DFT results

rock-salt PbSe (Fm-3m), -2% biaxial strain in the (111) plane by GGA-PBE => cell volume per atom 29.4 Å³ per atom [expt.: unstrained PbSe (Fm-3m): volume = 28.67 Å³/atom (298 K, diffraction)]
NiAs-type NiTe, +1% biaxial strain in the (0001) plane by vdW-DF-cx => wavenumber of the lowest-lying optical phonon at the Brillouin zone centre (negative if imaginary) 92.38 cm^-1
Mg2PbP2 (P-4m2) by MACE-MPA-0 (machine-learned potential) => VRH shear modulus G 12.96 GPa, E_Hill 36.28 GPa, C11 80.89 GPa, C12 44.97 GPa, C13 43.04 GPa, C33 132.5 GPa
Se4TaW (C2/m), +3% uniaxial strain along [001] by PBE+D3(BJ) => longest Ta bond length in the first coordination shell 2.612 Å, mean transverse normal strain -0.483 %
AlAuCo2O4 (C2/m) by MACE-MPA-0 (machine-learned potential) (remark: doubtful: it relaxed to a cell whose proportions differ from the given one's by over 8%) => incompressibility 90 GPa
ReSTe (P-6m2) by rev-vdW-DF2 => N(E) within ~0.2 eV of E_F 0.853 states/eV per atom
LiZrIr2 (Fm-3m), at 2 GPa by r²SCAN => lattice parameter a 6.234 Å, ρ 13.23 g/cm³, mean nearest-neighbour (NN) spacing 2.700 Å, average of the 8 shortest interatomic distances from the Ir site 2.700 Å
As2In6P3Sb (P3m1), -1.5% biaxial strain in the (0001) plane by rev-vdW-DF2 => calculated band-gap energy 0.00 eV
GaAl3As4 (Cm), +3% shear strain between [001] and [010] by LDA (remark: doubtful) => average high-frequency dielectric constant 10.37, directionally averaged long-wavelength refractive index 3.220 [expt.: Al0.75Ga0.25As (alloy, F-43m): refractive index = 3.08 (film, at 1310 nm, m-line grating coupling)]
CaCl2O2Ti (Pmm2) by LDA => calculated minimum direct band gap 1.440 eV
SmAsO4 (I41/a) by GGA-PBEsol => lattice parameter a 5.094 Å, c-axis length 11.30 Å, ρ 6.553 g/cm³, mean nearest-neighbour (NN) spacing 1.834 Å, shortest O–neighbor distance in the first coordination shell 1.721 Å, longest O bond length in the first coordination shell 1.721 Å
GaN3Sc2 (Immm), +1.2% uniaxial strain along [100] by GGA-PBEsol => cell volume per atom 10.8 Å³ per atom
MoPtTe4, 2D sheet by GGA-PBE => calculated band-gap energy 0.00 eV
C2VZr (R-3m) by GGA-PBEsol => in-plane ρ_0 × λ (⊥ c) 13.18 10⁻¹⁶ Ω m², ρ × λ parallel to the c axis 8.774 10⁻¹⁶ Ω m²
sinoite (N2OSi2), at 10 GPa by GGA-PBEsol => electron effective mass m* 0.46 m₀
ordered NaCl0.5I0.5 (R-3m) by RPBE => cell volume per atom 31.1 Å³ per atom
ordered In0.5Ga0.5P (Amm2) by HSE06@PBE => calculated band-gap energy 1.64 eV [expt.: In0.5Ga0.5P (alloy, F-43m): band gap = 1.98 eV]
ordered Mg0.25Zn0.75O (Cm) by r2SCAN+rVV10 (remark: doubtful: it includes the strain energy of another functional's geometry) => energy per atom referenced to the Cc atomic arrangement -0.520 meV per atom
rutile GeO2 (P4_2/mnm), +1.5% uniaxial strain along [110], other dimensions held by GGA-PBE => calculated band-gap energy 1.07 eV [expt.: unstrained GeO2 (rutile, P42/mnm): optical gap = 5.35 eV (direct-allowed transition)]
BaSnZr2O6 (Pmm2), +0.5% biaxial strain in the (001) plane by PBE0@PBE => calculated minimum direct band gap 4.843 eV
ordered W0.25Mo0.75S2 (Cm) by vdW-DF-cx => cell volume per atom 17.5 Å³ per atom
PtNiGeSi (Pmn21), +2.4% biaxial strain in the (100) plane by LDA => cell volume per atom 14.1 Å³ per atom
ordered CuIn0.5Al0.5S2 (P-3m1) by GGA-PBE => wavenumber of the lowest-lying optical phonon at the Brillouin zone centre (negative if imaginary) 19.56 cm^-1
AlCl4Cu (P2/m), +1.2% uniaxial strain along [100] by PBE+D3(BJ) => longest Cu bond length in the first coordination shell 2.626 Å, mean transverse normal strain -0.054 %